Calculated properties

PBEsol+D3 predicts that AgNaCO3 (P63/mmc) (remark: doubtful: the cell and its end members may not have kept one structure) has a mixing enthalpy with respect to P63/mmc Na2CO3 and P63/mmc Ag2CO3 of -17.45 meV/atom.
PBEsol+D3(BJ) predicts that Cu2NF (P-4m2) (remark: doubtful: it includes the strain energy of another functional's geometry) has a heat of formation of -0.1 eV atom⁻¹.
SevenNet-l3i5 (machine-learned potential) gives MnP-type NiSi (Pnma) a cell volume per atom of 12 Å³/atom. In experiments on it, the volume is 12.15 Å³/atom (diffraction).
rVV10 gives a neutral missing Nb atom in NbVCN (P3m1) (under -1.5% of biaxial strain in the (0001) plane, 36-atom cell) a density of states N(E) averaged over approximately EF ± 0.4 eV of 0.444 states/eV per atom.
SevenNet-l3i5 (machine-learned potential) gives cubic perovskite HgCsF3 a cell volume per atom of 20 Å³/atom. Measurements on it find a volume of 19.09 Å³/atom (diffraction).
DFT-PBEsol predicts that the (100) surface of In2AlSb3 (I-4m2) (6.8 Å film) (remark: doubtful) has a workfunction of 4.7 eV.
DFT-PBEsol gives the (111) face of vacancy-ordered double perovskite WRb2Cl6 (5.7 Å film) an E_surf of 0.1 J m-2.
DFT-r2SCAN predicts that monoclinic gallia has a calculated Eg of 2.9 eV. Measurements on it find a band gap of 4.8 eV (approximate).
revPBE gives BiSn2Sb3Te8 (Cm) a calculated Eg of 0.2 eV.
PW91 gives a (010) film of MoWTa (about 14 Å thick (on the ordered crystal's own axes), with Re for the outermost Mo) a workfunction of 4.7 eV.
DFT-PBEsol gives a P-for-C substitution (4-fold site) in Al3InC3 (P-6m2) (1 in 12) a density of states N(E) averaged over approximately EF ± 0.4 eV of 0.238 states/eV per atom.
DFT (LDA) predicts that a (100) film of InGa2P2As (about 8 Å thick (on the ordered crystal's own axes)) has a conduction band minimum below the vacuum level of 4.1 eV.
SevenNet-l3i5 (machine-learned potential) predicts that NiPtSi (F-43m) has a heat of formation of -0.6 eV atom⁻¹.
DFT-PBE predicts that the (110) surface of Fe2CuNi (P4/mmm) (3.6 Å film) has a magnetic moment per atom of 1.7 Bohr magnetons per atom.
DFT-PBE predicts that a C-for-N substitution in ZnHf3N (Cmcm) (1 in 6) has a density of states N(E) averaged over approximately EF ± 0.4 eV of 0.597 states/eV per atom.
PBE+D3(BJ) gives the (0001) face of β-trisilicon tetranitride (4.4 Å film) a valence band maximum below the vacuum level of 6.0 eV.